At the DFT-PBEsol level, Fe4Ni5 (space group I4/m) (at 10 GPa) shows a lattice parameter a of 8.511 Å, a lattice constant c of 2.581 Å, a density of 9.183 g cm⁻³, a mean nearest-neighbor separation of 2.388 Å, a shortest Ni–neighbor distance in the first coordination shell of 2.382 Å and a maximum first-shell Ni–neighbour separation r_max of 2.832 Å. At the DFT-PBEsol level, TiCrN (space group P4/nmm) shows an E_form of -1.26 eV/atom. According to DFT-r2SCAN, BaSrSbBr (space group R3m) has a harmonic average of the effective mass of holes over crystal directions of 0.646 m_e, a G_Hill of 12.75 GPa, an E_VRH of 32.31 GPa, a C11 of 45.31 GPa and a C12 of 17.17 GPa. At the DFT-PBEsol level, GaAlO3 (space group Pnma) shows an E_form of -2.47 eV/atom. According to GW (G0W0 from PBEsol), Pt7Pd (space group Fm-3m) has a calculated energy band gap of 0.00 eV. According to DFT-PBEsol, Ga6P2BiSb3 (space group P3m1) has a R(589 nm) of 44.91 %, a 589 nm refractive index of 4.739, an imaginary part of the refractive index at 589 nm of 1.214, a 193 nm refractive index of 0.855 and an imaginary part of the refractive index at 193 nm of 2.360. According to DFT-PBEsol, Y6C2N (space group C2/m) (+3% biaxial strain in the (010) plane) has a D(E) averaged from about 0.2 eV below to about 0.2 eV above EF of 0.921 states/eV per atom, an E_strained − E_unstrained of 16.50 meV atom⁻¹ and a mean in-plane stress (negative in compression) of 3.928 GPa. At the DFT-PBEsol level, Li3SbO4 (space group I4/mmm) shows a CBM effective mass of 0.58 m_e. According to PET-OMAD-S (machine-learned potential), ordered CdSn0.5Si0.5As2 (space group Ama2) has a transverse wave speed cT in a polycrystalline solid of 2.100 km/s and an elastic-constant Debye temperature TD of 236.4 K. At the HISS level, Sc2Y2GaP5 (space group R-3m) shows a calculated energy band gap of 0.00 eV. At the DFT-r2SCAN level, rhombohedral perovskite LaCuO3 (-0.5% biaxial strain in the (0001) plane) shows a lattice parameter a of 5.466 Å, a lattice constant c of 13.23 Å, a density of 7.292 g cm⁻³, a mean nearest-neighbor separation of 2.048 Å, a shortest La–neighbor distance in the first coordination shell of 2.472 Å and a maximum first-shell La–neighbour separation r_max of 2.724 Å. As measured, unstrained LaCuO3 (R-3c) has a = 5.499, c = 13.217 Å (diffraction). According to DFT-PBEsol, AgCdHgBSe4 (space group I-4) (+3% uniaxial strain along [100]) has an E_strained − E_unstrained of 2.350 meV atom⁻¹ and an applied uniaxial stress (σ > 0 for tension) of 1.116 GPa. According to r²SCAN+rVV10, Pd3Al (space group I4/mmm) (remark: doubtful: it includes the strain energy of another functional's geometry) has an E_form of -0.61 eV/atom. At the PET-MAD-S 1.6 (machine-learned potential) level, Zr2Zn3Al3 (space group Pmmm) (-0.75% biaxial strain in the (100) plane) shows an E_strained − E_unstrained of 1.048 meV atom⁻¹ and a mean in-plane stress (negative in compression) of -1.358 GPa. At the DFT-r2SCAN level, SrSnZr2O6 (space group R3) shows a CBM effective mass of 2.10 m_e. According to r²SCAN0, CaV2O6 (space group P-31m) has a calculated direct band gap of 4.165 eV. According to DFT-r2SCAN, CuAl2-type Cr2B (-1% biaxial strain in the (001) plane) has a D(E) averaged from about 0.2 eV below to about 0.2 eV above EF of 0.725 states/eV per atom, an E_strained − E_unstrained of 3.438 meV atom⁻¹ and a mean in-plane stress (negative in compression) of -6.049 GPa. At the DFT-PBEsol level, AgAu2Al3In (space group Amm2) shows a cell volume per atom of 17.6 Å³ per atom. At the DFT-r2SCAN level, RbTiBr3 (space group P63/mmc) (-0.8% biaxial strain in the (11-20) plane) shows a D(E) averaged from about 0.2 eV below to about 0.2 eV above EF of 0.491 states/eV per atom. At the DFT-r2SCAN level, Nb10FeCo (space group I4/mmm) shows a cell volume per atom of 16.9 Å³ per atom. According to DFT-HSE06, Ba2SiO4 (space group P21/m) has a calculated energy band gap of 6.02 eV. According to SevenNet-l3i5 (machine-learned potential), SnSb3 (space group R-3m) (-1% uniaxial strain along [11-20]) has a cell volume per atom of 31.6 Å³ per atom. At the PBEsol+DMFT level, Cr3Si (space group Pm-3n) (+1% biaxial strain in the (001) plane) shows a calculated energy band gap of 0.00 eV. In the lab, unstrained Cr3Si (A15, Pm-3n) shows a band gap of 0 eV (metallic, no gap). According to DFT-HSE06, CdPb4S5 (space group I4/mmm) (+2% uniaxial strain along [100], other dimensions held) has a calculated energy band gap of 1.27 eV.